At the r2SCAN level, langasite-type Sr₃Al₃NbSi₂O₁₄ shows a bulk over shear modulus of 1.90, a longitudinal sound speed of 6.70 km/s, a transverse sound speed of 3.72 km/s, a mean sound speed of 4.15 km/s, a Debye temperature of 528 K and a minimum lattice thermal conductivity of 1.4 W/(m K).
According to r2SCAN, Sc₃ZrCu₄ in P4/mmm, No. 123 (remark: metallic, and in good metals electrons carry most of the heat) has a bulk over shear modulus of 2.47, a longitudinal sound speed of 5.18 km/s, a transverse sound speed of 2.66 km/s, a mean sound speed of 2.98 km/s, a Debye temperature of 344 K and a minimum lattice thermal conductivity of 0.88 W/(m K).
At the r²SCAN+rVV10 level, C₃₀H₂₀Cu₄N₂O₁₆ in P1̄, No. 2 shows a bulk over shear modulus of 2.34, a longitudinal sound speed of 5.02 km/s, a transverse sound speed of 2.62 km/s, a mean sound speed of 2.93 km/s, a Debye temperature of 402 K and a minimum lattice thermal conductivity of 1.2 W/(m K).
According to r2SCAN, alluaudite-type NaCu₄(AsO₄)₃ has a bulk over shear modulus of 2.23, a longitudinal sound speed of 5.32 km/s, a transverse sound speed of 2.82 km/s, a mean sound speed of 3.15 km/s, a Debye temperature of 409 K and a minimum lattice thermal conductivity of 1.2 W/(m K).
According to r2SCAN, Ni₅Ga in Cmmm, No. 65 (remark: metallic, and in good metals electrons carry most of the heat) has a bulk over shear modulus of 2.27, a longitudinal sound speed of 5.95 km/s, a transverse sound speed of 3.14 km/s, a mean sound speed of 3.51 km/s, a Debye temperature of 471 K and a minimum lattice thermal conductivity of 1.4 W/(m K).
At the r2SCAN level, YZr₄Zn₅ in P4/mmm, No. 123 (remark: metallic, and in good metals electrons carry most of the heat) shows a bulk over shear modulus of 2.09, a longitudinal sound speed of 4.95 km/s, a transverse sound speed of 2.68 km/s, a mean sound speed of 2.99 km/s, a Debye temperature of 333 K and a minimum lattice thermal conductivity of 0.80 W/(m K).
At the r²SCAN+U level, Ni₃O₄ in C2/m, No. 12 shows a bulk over shear modulus of 1.97, a longitudinal sound speed of 6.89 km/s, a transverse sound speed of 3.79 km/s, a mean sound speed of 4.22 km/s, a Debye temperature of 587 K and a minimum lattice thermal conductivity of 1.8 W/(m K).
According to r²SCAN+U, cubic Mn₃B₇O₁₃I boracite has a bulk over shear modulus of 1.78, a longitudinal sound speed of 8.25 km/s, a transverse sound speed of 4.68 km/s, a mean sound speed of 5.20 km/s, a Debye temperature of 725 K and a minimum lattice thermal conductivity of 2.1 W/(m K).
According to r2SCAN, K₃NiO₂ in P4₂/mnm, No. 136 has a bulk over shear modulus of 2.35, a longitudinal sound speed of 4.43 km/s, a transverse sound speed of 2.31 km/s, a mean sound speed of 2.58 km/s, a Debye temperature of 278 K and a minimum lattice thermal conductivity of 0.66 W/(m K).
At the r²SCAN+rVV10 level, Sc₃AsTe₃ in P2₁/m, No. 11 shows a bulk over shear modulus of 1.59, a longitudinal sound speed of 4.24 km/s, a transverse sound speed of 2.48 km/s, a mean sound speed of 2.75 km/s, a Debye temperature of 274 K and a minimum lattice thermal conductivity of 0.57 W/(m K).
According to r2SCAN, Sc₆CSb₂ in Fm3̄m, No. 225 (remark: metallic, and in good metals electrons carry most of the heat) has a bulk over shear modulus of 1.92, a longitudinal sound speed of 5.42 km/s, a transverse sound speed of 3.01 km/s, a mean sound speed of 3.35 km/s, a Debye temperature of 365 K and a minimum lattice thermal conductivity of 0.85 W/(m K).
At the r2SCAN level, Ca₃Cu₂Ge₃ in Cmcm, No. 63 (remark: metallic, and in good metals electrons carry most of the heat) shows a bulk over shear modulus of 1.46, a longitudinal sound speed of 5.10 km/s, a transverse sound speed of 3.05 km/s, a mean sound speed of 3.38 km/s, a Debye temperature of 368 K and a minimum lattice thermal conductivity of 0.84 W/(m K).
According to r2SCAN, Ca₄CuIn₃ in P4/mmm, No. 123 (remark: metallic, and in good metals electrons carry most of the heat) has a bulk over shear modulus of 1.85, a longitudinal sound speed of 3.89 km/s, a transverse sound speed of 2.18 km/s, a mean sound speed of 2.43 km/s, a Debye temperature of 242 K and a minimum lattice thermal conductivity of 0.51 W/(m K).
At the r2SCAN level, Zr4InSn in P4/mcc (remark: metallic, and in good metals electrons carry most of the heat) shows a bulk over shear modulus of 1.70, a longitudinal sound speed of 5.08 km/s, a transverse sound speed of 2.92 km/s, a mean sound speed of 3.24 km/s, a Debye temperature of 339 K and a minimum lattice thermal conductivity of 0.75 W/(m K).
At the r2SCAN level, CuAgIn in Ima2, No. 46 (remark: metallic, and in good metals electrons carry most of the heat) shows a bulk over shear modulus of 2.91, a longitudinal sound speed of 3.84 km/s, a transverse sound speed of 1.86 km/s, a mean sound speed of 2.09 km/s, a Debye temperature of 241 K and a minimum lattice thermal conductivity of 0.63 W/(m K).
At the r2SCAN level, Ca₂Mg₄Zn₃ in C2/m, No. 12 (remark: metallic, and in good metals electrons carry most of the heat) shows a bulk over shear modulus of 1.76, a longitudinal sound speed of 4.69 km/s, a transverse sound speed of 2.67 km/s, a mean sound speed of 2.97 km/s, a Debye temperature of 310 K and a minimum lattice thermal conductivity of 0.69 W/(m K).
According to r2SCAN, Sc₄Co₂Au in R3̄m, No. 166 (remark: metallic, and in good metals electrons carry most of the heat) has a bulk over shear modulus of 2.06, a longitudinal sound speed of 4.62 km/s, a transverse sound speed of 2.51 km/s, a mean sound speed of 2.80 km/s, a Debye temperature of 316 K and a minimum lattice thermal conductivity of 0.77 W/(m K).
At the r²SCAN+U level, Ti₃O₅F in P1̄, No. 2 shows a bulk over shear modulus of 2.02, a longitudinal sound speed of 8.51 km/s, a transverse sound speed of 4.65 km/s, a mean sound speed of 5.18 km/s, a Debye temperature of 697 K and a minimum lattice thermal conductivity of 2.0 W/(m K).
At the r2SCAN level, Sc5CP2 in Pbam (remark: metallic, and in good metals electrons carry most of the heat) shows a bulk over shear modulus of 1.47, a longitudinal sound speed of 7.32 km/s, a transverse sound speed of 4.38 km/s, a mean sound speed of 4.84 km/s, a Debye temperature of 560 K and a minimum lattice thermal conductivity of 1.3 W/(m K).
According to r²SCAN+rVV10, tellurium in R3̄m, No. 166 has a bulk over shear modulus of 1.94, a longitudinal sound speed of 2.59 km/s, a transverse sound speed of 1.43 km/s, a mean sound speed of 1.59 km/s, a Debye temperature of 146 K and a minimum lattice thermal conductivity of 0.29 W/(m K). Experimentally, Te (P3121) has a Debye temperature of 153 K (low-temperature value). Experimentally, Te (P3221) has a transverse speed of sound of 1.41 km/s (polycrystal, 98% dense, ultrasonic pulse-echo). Experimentally, Te (hexagonal, P3121) has a longitudinal speed of sound of 2610 m/s (293 K).
According to r2SCAN, Y₂FeNi₃Ge₄ in P4̄m2, No. 115 (remark: metallic, and in good metals electrons carry most of the heat) has a bulk over shear modulus of 2.35, a longitudinal sound speed of 5.22 km/s, a transverse sound speed of 2.72 km/s, a mean sound speed of 3.04 km/s, a Debye temperature of 360 K and a minimum lattice thermal conductivity of 0.93 W/(m K).
At the r2SCAN level, RuRhPt2 in R3m (remark: metallic, and in good metals electrons carry most of the heat) shows a bulk over shear modulus of 2.43, a longitudinal sound speed of 5.08 km/s, a transverse sound speed of 2.62 km/s, a mean sound speed of 2.93 km/s, a Debye temperature of 358 K and a minimum lattice thermal conductivity of 0.97 W/(m K).
At the r2SCAN level, Ca₂CoRu₃B₄ in P4̄m2, No. 115 (remark: metallic, and in good metals electrons carry most of the heat) shows a bulk over shear modulus of 1.99, a longitudinal sound speed of 5.46 km/s, a transverse sound speed of 3.00 km/s, a mean sound speed of 3.34 km/s, a Debye temperature of 405 K and a minimum lattice thermal conductivity of 1.1 W/(m K).
At the r2SCAN level, ZrNi₂Ga₅ in I4/mmm, No. 139 (remark: metallic, and in good metals electrons carry most of the heat) shows a bulk over shear modulus of 1.74, a longitudinal sound speed of 5.29 km/s, a transverse sound speed of 3.01 km/s, a mean sound speed of 3.35 km/s, a Debye temperature of 409 K and a minimum lattice thermal conductivity of 1.1 W/(m K).